First-principles data

| Crystal | Space group | System | Theory | Remark | Result | measured |
|---|---|---|---|---|---|---|
| orthorhombic BaSi$_2$ | - | ε$_{biax}$ = +2.4% in the (100) plane | HSE06 hybrid DFT | - | computed E$_g$ (direct) 1.396 eV | BaSi2 (Pnma): smallest direct gap 1.39 eV (film, 500 nm, 295 K, direct absorption edge from photocurrent spectrum) |
| BaSr$_2$Ti$_3$O$_9$ | P$\bar{3}$m1 | - | SevenNet-0 (machine-learned potential) | - | bulk modulus B 164 GPa | - |
| ZrW$_2$ | P6$_3$/mmc | - | DFT (PBEsol) | - | bulk modulus B 225 GPa | - |
| GeC | P63/mmc | -3.6% uniaxial strain along [0001], other dimensions held | GFN1-xTB (tight binding) | doubtful: it relaxed to a cell whose proportions differ from the given one's by over 8% | E$_{strain}$ 0.907 meV atom⁻¹; uniaxial stress (tension positive) -0.450 GPa | - |
| β1-Cu$_3$Al | - | -0.5% [111] uniaxial strain | CHGNet 0.3.0 (machine-learned potential) | - | atomic volume 12.3 Å^3/atom | - |
| LuSc$_3$In$_2$F$_{14}$ | Imm2 | - | N12-SX | - | onset energy of strong light absorption (abs. coeff. 10/μm) 5.731 eV; reflectance at 589 nm 6.049 %; refractive index at a wavelength of 589 nm 1.652; extinction coefficient at 589 nm 0.000; refractive index at a wavelength of 193 nm 2.127; extinction coefficient at 193 nm 0.799 | - |
| VZnCd$_2$In$_3$ | C2/m | - | r2SCAN meta-GGA | - | E$_f$ 0.11 eV/atom | - |
| WNi$_7$ | Fm$\bar{3}$m | - | LDA (VWN) | doubtful | largest local spin magnetic moment μ$_{spin}$ 0.000 Bohr magnetons | - |
| TaW$_2$S$_2$Se$_4$ | P3m1 | at p = 2 GPa | HSE06+D3(BJ) | - | density of states within about 0.2 eV of the Fermi energy 0.225 states/eV per atom | - |
| V$_4$AuAlC$_2$ | P$\bar{6}$m2 | - | AM05 | - | density of states within about 0.2 eV of the Fermi energy 0.494 states/eV per atom | - |
| LuCu5 | F-43m | - | r2SCAN meta-GGA | - | E$_f$ -0.19 eV/atom | formation enthalpy -113 kJ/mol (give or take 0.02, by direct synthesis calorimetry) |
| Hf$_2$ZrTiO$_8$ | C2/m | - | HSE06 hybrid DFT | doubtful: it includes the strain energy of another functional's geometry | E$_f$ -3.56 eV/atom | - |
| TaW2Ti4Cu2 | C2/m | - | DFT (PBEsol) | - | E$_f$ 0.06 eV/atom | - |
| Al7PAs6 | R3m | +2% biaxial strain in the (0001) plane | r2SCAN meta-GGA | - | ε$_⊥$ (normal to the (0001) plane) -0.917 % | - |
| V5Pd | C2/m | -2.25% biaxial strain in the (001) plane | HSE06 hybrid DFT | - | density of states within about 0.2 eV of the Fermi energy 0.531 states/eV per atom; E$_{strain}$ 14.10 meV atom⁻¹; average of the two in-plane principal stresses (tension taken as positive) -8.118 GPa | - |
| Cu$_3$IrCd$_8$ | Pm$\bar{3}$m | constrained to the Cu$_3$IrIn$_8$ lattice | r2SCAN meta-GGA | - | bulk modulus B 60 GPa | - |